Within rev-vdW-DF2, C3GeSn4 (space group R3m, no. 160) (+0.8% biaxial strain in the (0001) plane) is found to have a volume of 19.2 Å³/atom.
AlGa2N4Sc (space group P-42m, no. 111) was studied in DFT-PBEsol, where its volume equals 11.8 Å³/atom.
Within GFN1-xTB (tight binding), hcp Ir (-2% biaxial strain in the (0001) plane) is found to have an energy relative to the unstrained cell of 11.90 meV/atom and a mean in-plane stress, positive in tension of -6.281 GPa.
SSeW (space group P-6m2, no. 187) (-2.4% biaxial strain in the (0001) plane, other dimensions held) was studied in HSE06@PBE, where its theoretical band gap equals 0.96 eV. Measurements on SSeW (P3m1) find an optical gap of 1.9 eV (film, 1 layer, 0 K, photoluminescence).
zinc-blende GaN (space group F-43m) was studied in DFT (LDA), where its longitudinal speed of sound in a polycrystal equals 7.488 km/s, its transverse speed of sound in a polycrystal equals 4.227 km/s and its elastic Debye temperature equals 627.5 K. Experimentally, GaN (P63mc) has a transverse speed of sound of 4.444 km/s (single crystal, average of measured single-crystal elastic constants). Experimentally, GaN (wurtzite, P63mc) has a longitudinal speed of sound of 8 km/s and a Debye temperature of 600 K.
Al8As5P3 (space group R3m, no. 160) (+2% biaxial strain in the (0001) plane, other dimensions held) was studied in DFT-PBEsol, where its hole mass (harmonic mean over directions) equals 0.303 m_e, its energy relative to the unstrained cell equals 9.852 meV/atom and its mean in-plane stress, positive in tension equals 3.503 GPa.
ReSTe (space group R3m, no. 160) was studied in PBE+D3(BJ), where its volume equals 19.8 Å³/atom. In the lab, ReSTe (F-43m) shows a volume of 21.11 Å³/atom (296 K, diffraction).
Within PBE+D3, a sheet of GaSb (remark: doubtful) is found to have a work function of 5.04 eV.